DFT results

We ran hybrid DFT (HSE06) on MnBSn (P21/m) and found that its atomic volume is 12.8 Å³ per atom.
When Ti3Ag3Au (Amm2) is calculated with DFT-PBEsol, the total magnetic moment per atom is 0.06 Bohr magnetons per atom.
When C22H12Se4 (P-1) is calculated with vdW-DF2 (remark: doubtful), the average electron effective mass is 2.75 m₀.
When Sb2Se2Te (R-3m) (-1% uniaxial strain along [0001]) is calculated with rVV10, the atomic volume is 29.9 Å³ per atom. Measurements on unstrained Sb2Se2Te (R3m) find a volume of 28.79 Å³/atom (diffraction).
We ran SCAN+rVV10 on Pb3Cl4Br2 (P-3m1) and found that its E_form is -1.26 eV per atom.
We ran WC on ZrTiPd2Si2 (I-4) (remark: doubtful: it includes the strain energy of another functional's geometry) and found that its E_form is -0.26 eV per atom.
When Nb6Mg3Ag (Amm2) is calculated with DFT-PBEsol, the bulk modulus B0 is 97 GPa.
When Pd5GeP (P4/mmm) (on the lattice of Pd5SnP) is calculated with DFT-PBEsol, the bulk modulus B0 is 146 GPa.